DFT results

CsAuF₆ (R3̄, no. 148) by HSE -> calculated E_gap 4.54 eV
ordered LiAl₀.₅Ga₀.₅I₄ (C2, no. 5) by GGA-PBEsol (remark: doubtful: it relaxed to a cell whose proportions differ from the given one's by over 8%) -> calculated E_gap 2.66 eV
Cu₂ZnSnS₃Se (P1, no. 1), +1% uniaxial strain along [010] by evGW@r2SCAN -> calculated E_gap 0.60 eV
Zn₂Cd₄SeTe₅ (P3m1, no. 156) by r2SCAN50 -> calculated E_gap 3.66 eV
Sr₂TiNbO₆ (I4/m, no. 87) by HSEsol -> calculated E_gap 0.00 eV
β′-MoO3 (P21/c), +2% biaxial strain in the (001) plane by r²SCAN -> calculated E_gap 1.80 eV [experimental value: unstrained MoO3 (orthorhombic alpha-MoO3, Pnma): band gap 3.2 eV]
IrNi₂ZnB (P4/mmm, no. 123) by HSE -> calculated E_gap 0.00 eV
PbCd₃Se₃Te (Pmm2, no. 25), +3% biaxial strain in the (010) plane by HSE -> calculated E_gap 1.64 eV
SO₂ (Aea2, no. 41), at 1 GPa by rev-vdW-DF2 -> calculated E_gap 2.34 eV
Ti₄Pt₃NiGe₄ (R3m, no. 160) by HSE -> calculated E_gap 1.21 eV
3R-AgInO₂ by r²SCAN -> calculated E_gap 0.73 eV [experimental value: band gap 2.05 eV (3-layer polytype, powder, diffuse reflectance)]
MgIn2HfO6 (R3), -4.5% uniaxial strain along [11-20], other dimensions held by HSE -> calculated E_gap 4.46 eV